DFT results

Experiment gives SrO (Fm-3m) a C12 of 45 GPa, a Poisson's ratio of 0.235 (isotropic average of measured elastic constants) and a longitudinal speed of sound of 5.674 km/s (rock salt, single crystal, 300 K, Hill average from single-crystal constants, ultrasonic pulse). At the DFT-HSE06 level, rock-salt SrO in Fm-3m (remark: doubtful) shows a stiffness matrix element C12 of 49.70 GPa, a Voigt-Reuss-Hill Poisson ratio ν_VRH of 0.235 and a longitudinal sound speed in the polycrystalline material of 5.843 km s⁻¹.

At the DFT-r2SCAN level, tetragonal Co1 Pd2 Pt1 in I-4m2 shows a stiffness matrix element C12 of 176.0 GPa, a stiffness matrix element C13 of 167.4 GPa, a stiffness matrix element C33 of 228.0 GPa, a stiffness matrix element C44 of 103.5 GPa, a maximum atom-resolved spin moment of 2.261 Bohr magnetons and a Voigt-Reuss-Hill Poisson ratio ν_VRH of 0.339.

According to DFT-PBEsol, WMn2Ni in P4/mmm has a stiffness matrix element C12 of 211.3 GPa, a stiffness matrix element C13 of 243.8 GPa, a stiffness matrix element C33 of 373.8 GPa, a stiffness matrix element C44 of 206.8 GPa, a maximum atom-resolved spin moment of 0.852 Bohr magnetons and a Voigt-Reuss-Hill Poisson ratio ν_VRH of 0.299.

Experimentally, NpS (Fm-3m) has an ordered moment of 0.9 μB (for Np, 4.2 K). At the DFT (LDA) level, NpS in Fm-3m shows a stiffness matrix element C12 of 10.52 GPa, a stiffness matrix element C44 of 22.83 GPa, a maximum atom-resolved spin moment of 3.131 Bohr magnetons, a Voigt-Reuss-Hill Poisson ratio ν_VRH of 0.294, a longitudinal sound speed in the polycrystalline material of 4.104 km s⁻¹ and a polycrystalline transverse sound velocity of 2.216 km s⁻¹.

At the DFT-r2SCAN level, tetragonal Cd1 Co1 O2 in P4/mmm shows a stiffness matrix element C12 of 135.7 GPa, a stiffness matrix element C13 of 105.8 GPa, a stiffness matrix element C33 of 226.5 GPa, a stiffness matrix element C44 of 49.52 GPa, a maximum atom-resolved spin moment of 2.687 Bohr magnetons and a Voigt-Reuss-Hill Poisson ratio ν_VRH of 0.333.

Experiment gives FeRh (Pm-3m) an ordered moment of 3.3 μB (for Fe, in the antiferromagnetic phase, by neutron diffraction). At the DFT-PBEsol level, B2 FeRh in Pm-3m shows a stiffness matrix element C12 of 189.5 GPa, a stiffness matrix element C44 of 123.7 GPa, a maximum atom-resolved spin moment of 3.128 Bohr magnetons, a Voigt-Reuss-Hill Poisson ratio ν_VRH of 0.328, a longitudinal sound speed in the polycrystalline material of 5.799 km s⁻¹ and a polycrystalline transverse sound velocity of 2.936 km s⁻¹.

In the lab, Pu1 Sb1 (Fm-3m) shows an ordered moment of 0.63 μB (for Pu). At the DFT-PBEsol level, cubic Pu1 Sb1 in Fm-3m shows a stiffness matrix element C12 of 4.35 GPa, a stiffness matrix element C44 of 14.73 GPa, a maximum atom-resolved spin moment of 4.998 Bohr magnetons, a Voigt-Reuss-Hill Poisson ratio ν_VRH of 0.280, a longitudinal sound speed in the polycrystalline material of 3.240 km s⁻¹ and a polycrystalline transverse sound velocity of 1.793 km s⁻¹.

According to DFT-PBEsol, cubic Fe1 Mn1 W1 Zn1 in F-43m (in the WMnFeAl lattice) has a stiffness matrix element C12 of 210.4 GPa, a stiffness matrix element C44 of 155.1 GPa, a maximum atom-resolved spin moment of 0.635 Bohr magnetons, a Voigt-Reuss-Hill Poisson ratio ν_VRH of 0.308, a longitudinal sound speed in the polycrystalline material of 5.774 km s⁻¹ and a polycrystalline transverse sound velocity of 3.040 km s⁻¹.

According to GAM, cubic Co2 Ga1 Ti1 in Fm-3m has a stiffness matrix element C12 of 118.7 GPa, a stiffness matrix element C44 of 139.4 GPa, a maximum atom-resolved spin moment of 0.738 Bohr magnetons, a Voigt-Reuss-Hill Poisson ratio ν_VRH of 0.235, a longitudinal sound speed in the polycrystalline material of 6.286 km s⁻¹ and a polycrystalline transverse sound velocity of 3.698 km s⁻¹.

In the lab, unstrained N1 Ti1 (Fm-3m) shows a Poisson's ratio of 0.25. At the DFT-PBEsol level, hexagonal N1 Ti1 in P-6m2 (in the MoN lattice) shows a stiffness matrix element C12 of 154.8 GPa, a stiffness matrix element C13 of 32.40 GPa, a stiffness matrix element C33 of 617.8 GPa, a stiffness matrix element C44 of 95.84 GPa, a maximum atom-resolved spin moment of 0.466 Bohr magnetons and a Voigt-Reuss-Hill Poisson ratio ν_VRH of 0.227.

At the DFT-PBEsol level, FeCo2Pb in Fm-3m shows a stiffness matrix element C12 of 150.0 GPa, a stiffness matrix element C44 of 53.93 GPa, a maximum atom-resolved spin moment of 2.947 Bohr magnetons, a Voigt-Reuss-Hill Poisson ratio ν_VRH of 0.401, a longitudinal sound speed in the polycrystalline material of 4.219 km s⁻¹ and a polycrystalline transverse sound velocity of 1.715 km s⁻¹.

According to DFT-PBEsol, tetragonal Mn1 Rh2 Sc1 in P4/mmm has a stiffness matrix element C12 of 109.8 GPa, a stiffness matrix element C13 of 129.2 GPa, a stiffness matrix element C33 of 265.6 GPa, a stiffness matrix element C44 of 90.07 GPa, a maximum atom-resolved spin moment of 3.595 Bohr magnetons and a MAE per atom (> 0 for easy axis) of -0.071 meV atom⁻¹.

At the DFT-PBEsol level, Heusler Co2FeIn in Fm-3m shows a stiffness matrix element C12 of 159.1 GPa, a stiffness matrix element C44 of 99.34 GPa, a maximum atom-resolved spin moment of 2.795 Bohr magnetons, a Voigt-Reuss-Hill Poisson ratio ν_VRH of 0.336, a longitudinal sound speed in the polycrystalline material of 5.419 km s⁻¹ and a polycrystalline transverse sound velocity of 2.695 km s⁻¹.

At the DFT-r2SCAN level, full-Heusler ZrCo2Ga in Fm-3m shows a stiffness matrix element C12 of 126.0 GPa, a stiffness matrix element C44 of 90.61 GPa, a maximum atom-resolved spin moment of 0.774 Bohr magnetons, a Voigt-Reuss-Hill Poisson ratio ν_VRH of 0.296, a longitudinal sound speed in the polycrystalline material of 5.733 km s⁻¹ and a polycrystalline transverse sound velocity of 3.083 km s⁻¹.

At the DFT-PBEsol level, tetragonal Al1 Ni2 Pd1 in P4/mmm shows a stiffness matrix element C12 of 172.8 GPa, a stiffness matrix element C13 of 160.9 GPa, a stiffness matrix element C33 of 260.9 GPa, a stiffness matrix element C44 of 125.2 GPa, a maximum atom-resolved spin moment of 0.299 Bohr magnetons and a Voigt-Reuss-Hill Poisson ratio ν_VRH of 0.313.